formula; symmetry; system; method; volume [Å³/atom]; experiment
AlBe8Fe3; I-42d; -; r²SCAN; 8.8; -
LaH3; Fm-3m; -; r²SCAN; 10.8; -
CuCsS2; Cmcm; nonmagnetic calculation; r²SCAN; 33.0; -
KCuTe; P4/nmm; -; r²SCAN; 27.1; KCuTe (P63/mmc): volume = 28.57 Å³/atom (diffraction)
MnAgSi2O6; C2/c; -; r²SCAN; 11.0; -
NiHPO4·H2O; Cc; -; r2SCAN+U+rVV10; 10.0; -
PaCu3Te4; P-43m; -; r²SCAN; 29.0; -
NaNb3Se6; P-62m; -; r²SCAN; 24.7; -
LaRhTe; P213; -; r²SCAN; 26.0; -
Cr2ScO3Cl3; P21/m; -; r2SCAN+rVV10; 16.7; -
Dy2SiTe; Fd-3m; -; r²SCAN; 27.3; -
V2CdO4; I41/a; -; HSE; 11.7; V2CdO4 (Fd-3m): volume = 11.74 Å³/atom (diffraction)